Simulation summary

Q: What does r2SCAN meta-GGA give for L12 PdAu3 (Pm-3m)?
A: The formation energy per atom is -0.09 eV atom⁻¹.
Experiment gives PdAu3 (alloy, Fm-3m) a formation enthalpy of -32 kJ/mol (298 K, direct reaction calorimetry).